HSE06@PBE predicts that Hf3S4Se2 (space group P-3m1, #164) (+1% biaxial strain in the (0001) plane) has a calculated electronic band gap of 1.47 eV.
EAM (force field) gives WPt (space group Pmma, #51) (-3% biaxial strain in the (100) plane) an elastic strain energy of 29.94 meV/atom and a half-trace of the in-plane stress tensor (compression negative) of -10.37 GPa.
DFT (PBE) predicts that SrAlGeH (space group P3m1) has a B0 of 47 GPa.
DFT (PBE) gives Fe3Rh3AsP2 (space group Pm) (+2.25% uniaxial strain along [010], other dimensions held) an electronic DOS in a window of about ±0.2 eV centered on the Fermi energy of 0.707 states/eV per atom, a degree of spin polarisation around EF of -75.74 %, a maximum local spin moment of 2.455 Bohr magnetons and a uniaxial stress (tension positive) of 4.375 GPa.
DFT (PBE) predicts that PbSi3C2Ge2 (space group P3m1) (at 12 GPa) has a unit cell dimension a of 3.097 Å, a c-axis lattice parameter of 14.44 Å, a ρ_calc of 6.378 g/cm^3, a mean nearest-neighbour distance of 2.119 Å and a mean radius of the first coordination shell around the lead site of 2.390 Å.
In the lab, TaC (NaCl type, Fm-3m) shows a density of 14.5 g/cm³ (X-ray density). DFT (PBEsol) predicts that TaC (space group P6_3mc, #186) (started as P63mc (form 1)) has a ρ_calc of 11.68 g/cm^3, a mean nearest-neighbour distance of 2.069 Å, a unit cell dimension a of 3.407 Å, a c-axis lattice parameter of 16.38 Å and a shortest Ta nearest-neighbor distance of 2.060 Å.
PBE+rVV10L+U predicts that corundum V2O3 (at 15 GPa) has a DOS(EF) of 0.164 states/eV per atom and a degree of spin polarisation around EF of 100 %.
MACE-MPA-0 (machine-learned potential) gives CoPd2NiGe4 (space group Pm, #6) (+1% biaxial strain in the (001) plane) an atomic volume of 15.1 Å^3/atom.
DFT (PBE) predicts that CsCl-type CsI (space group Pm-3m, #221) has a harmonic mean of the directional hole effective masses of 1.001 m_e.
DFT (PBEsol) gives a two-dimensional crystal of TiSe2 an electronic DOS in a window of about ±0.2 eV centered on the Fermi energy of 0.309 states/eV per atom.
DFT (PBE) predicts that a sheet of InBiSTe2 (remark: doubtful) has a VBM depth below vacuum of 5.39 eV.
As measured, GaN (P63mc) has a volume of 11.52 Å³/atom (diffraction). PET-OMat-S+D3(BJ) (machine-learned potential) gives GaN an atomic volume of 11.5 Å^3/atom.
Measurements on unstrained Mn3Pt (Pm-3m) find a volume of 14.08 Å³/atom (diffraction). DFT (LDA) predicts that Mn3Pt (space group P6_3/mmc, #194) (+3% uniaxial strain along [1-100]) has an atomic volume of 11.4 Å^3/atom.
DFT (PBEsol) gives RbKS3 (space group Cmc2_1, #36) (-1.5% uniaxial strain along [001]) an elastic strain energy of 0.409 meV/atom and a uniaxial stress (tension positive) of -0.279 GPa.
DFT (PBE) predicts that CoNiSi4 (space group P4/mmm, #123) (-1% uniaxial strain along [001]) has a unit cell dimension a of 3.820 Å, a c-axis lattice parameter of 5.332 Å, a ρ_calc of 4.908 g/cm^3, a mean nearest-neighbour distance of 2.321 Å, a shortest Si–neighbor distance in the first coordination shell of 2.317 Å and a d_max from Si to its first coordination shell of 2.708 Å.
DFT (PBE) predicts that Nb4AsP3 (space group Cm) (+0.8% biaxial strain in the (100) plane) has an atomic volume of 16.5 Å^3/atom.